Simulation summary

According to DFT-HSE06, Ta3Ir6CuAu2 [Immm, orthorhombic] has a volume of 15.1 Å³/atom.
According to WC, SiC [P3m1] (+3% biaxial strain in the (11-20) plane) (remark: without LO-TO splitting) has a top optical phonon of 865 cm-1. As measured, unstrained SiC (3-layer polytype, F-43m) has a highest zone-centre phonon of 795 cm⁻¹ (Raman).